Computed values

Q: What does HSE give for Ti4RuAg in P4/mmm?
A: The atomic volume is 16.2 Å³ per atom.

Q: What does GGA-PBEsol give for La4NiIr3 in Pm?
A: The atomic volume is 28.1 Å³ per atom.

Q: What does r²SCAN give for Pt4Au in R-3m?
A: The atomic volume is 15.7 Å³ per atom.

Q: What does SG4 give for SnSi3 in Cmcm (-1% biaxial strain parallel to (001))?
A: The atomic volume is 22.5 Å³ per atom.

Q: What does GFN1-xTB (tight binding) give for InAl2PAs2 in I-4m2?
A: The atomic volume is 23.3 Å³ per atom.

As measured, unstrained BiVO4 (Pbcn) has a volume of 13.46 Å³/atom (diffraction).
Q: What does GGA-PBEsol give for tetragonal scheelite BiVO4 (+1% biaxial strain parallel to (001))?
A: The atomic volume is 12.7 Å³ per atom.

Q: What does GGA-PBEsol give for AgGa2AsS2 in I-4m2?
A: The atomic volume is 21.6 Å³ per atom.

Task: estimate the r²SCAN+rVV10 result for TiNbNi in I4mm.
Answer: atomic volume 15.0 Å³ per atom

Q: What does GGA-PBEsol give for Sc2BAlN4 in P3m1?
A: The atomic volume is 11.2 Å³ per atom.

When Zn2GeO4 (R-3) at ambient pressure is measured, the volume is 13.41 Å³/atom (diffraction).
Task: estimate the GGA-PBEsol result for Zn2GeO4 in I-42d (pressurized to 9 GPa).
Answer: atomic volume 11.0 Å³ per atom

Q: What does HSE give for Sr2PdH4 in I4/mmm?
A: The atomic volume is 15.1 Å³ per atom.

Task: estimate the PET-OMat-S (machine-learned potential) result for LaAg3Au in Imm2.
Answer: atomic volume 22.3 Å³ per atom

Q: What does r²SCAN give for Li2TlGaTe4 in I-4?
A: The atomic volume is 32.3 Å³ per atom.

Task: estimate the rev-vdW-DF2 result for CuHf2As3 in P-4m2.
Answer: atomic volume 18.2 Å³ per atom

Q: What does r²SCAN give for Sn2TaSe4Te2 in C2/m?
A: The atomic volume is 29.6 Å³ per atom.

Task: estimate the PET-OMAD-S (machine-learned potential) result for Mg2HfZr3In6 in I4mm (at 4.5 GPa).
Answer: atomic volume 20.3 Å³ per atom

Q: What does vdW-DF3-opt2 give for CsCu3S2 in P-3m1?
A: The atomic volume is 25.8 Å³ per atom.

Task: estimate the LDA result for Sn3O4 in P2_1/c.
Answer: atomic volume 15.6 Å³ per atom

Q: What does B1WC give for CsInBr2 in R-3m (+2.25% biaxial strain parallel to (0001))?
A: The atomic volume is 40.8 Å³ per atom.

Q: What does r²SCAN+SOC give for TiMo3 in Immm?
A: The atomic volume is 15.6 Å³ per atom.

Task: estimate the HSE result for Y4AsSbBi2 in P2/m.
Answer: atomic volume 29.1 Å³ per atom

Q: What does GGA-PBEsol give for HfZr5Rh4Cu2 in I4mm (+1.5% biaxial strain parallel to (110))?
A: The atomic volume is 17.1 Å³ per atom.

Measurements on CaTiF5 (C2/c) find a volume of 14.94 Å³/atom (293 K, diffraction).
Q: What does HSE give for CaTiF5 in C2/c?
A: The atomic volume is 15.1 Å³ per atom.

Q: What does HSE03+SOC give for Ba2IrCu in R3m (pressurized to 0.5 GPa)?
A: The atomic volume is 34.7 Å³ per atom.